Calculations on F substituting for N (site 4 of 5) in Ti6Cr2C3N5 (space group P1) (1 in 10) with DFT-PBEsol yield a DOS within ~0.4 eV of EF of 0.409 states/eV per atom, a spin polarisation of the electronic states near the Fermi level of 0.97 %, a total spin moment ms of the cell of 6.753 μB and a maximum atom-resolved spin moment of 1.664 μB.

Calculations on a neutral K vacancy (12-fold site) in K2CO3 (space group P21/c) (24-atom cell, from the pure elements) with DFT-PBEsol yield a formation enthalpy of 3.6 eV.

Calculations on a SrMgPt2Zn(100) slab (space group I-4m2) (t_film = 8.3 Å) with rMS-RPBEl yield a work function of 3.3 eV.

Calculations on a neutral O-site vacancy (6-fold site) in a sheet of H2Cd2O3 (supercell of 28 atoms) with DFT-HSE06 yield an electron affinity of 1.3 eV.

With SevenNet-l3i5 (machine-learned potential), we obtain for Sr2BaCd3Pb2Te8 (space group C2/m) a bulk modulus of 35 GPa.

With DFT-HSE06, we obtain for In substituting for Sn (site 1 of 3) in Sr2Cu3ZnSn4 (space group C222) (1 in 12) a substitution energy E_sub of 0.1 eV.

Calculations on TiNiCuAl (space group Imm2) with vdW-DF-cx yield a volume of 13 Å³/atom.

With HISS, we obtain for the (11-20) surface of SrVZnF6 (space group P312) (8.1 Å film) a magnetic moment of 0.3 μB/atom.

With DFT-PBEsol, we obtain for a MgCo4Sn6(001) slab (space group I-42m) (t_film = 9.3 Å) a DOS within ~0.2 eV of EF of 0.489 states/eV per atom.

With DFT-r2SCAN, we obtain for MoAl5 (space group P6322) a DOS within ~0.4 eV of EF of 0.190 states/eV per atom.

Calculations on a substitutional W impurity at the Sr site in Sr2SnO4 (space group Cmce) (on 1 of 8 sublattice sites) with rev-vdW-DF2 yield a computed largest eigenvalue gap in the neighborhood of the Fermi level of 1.187 eV and a computed energy gap between occupied and unoccupied states of 1.187 eV. Measurements on undoped Sr2SnO4 (Cmce) find an optical gap of 4.6 eV (roughly, at an unstated temperature, by optical absorption).

With r2SCAN+D3(BJ), we obtain for a substitutional F impurity at the O site (site 1 of 3) in Ca2AlTaO6 (space group P21/c) (on 1 of 24 sublattice sites) a substitution energy E_sub of 1.5 eV.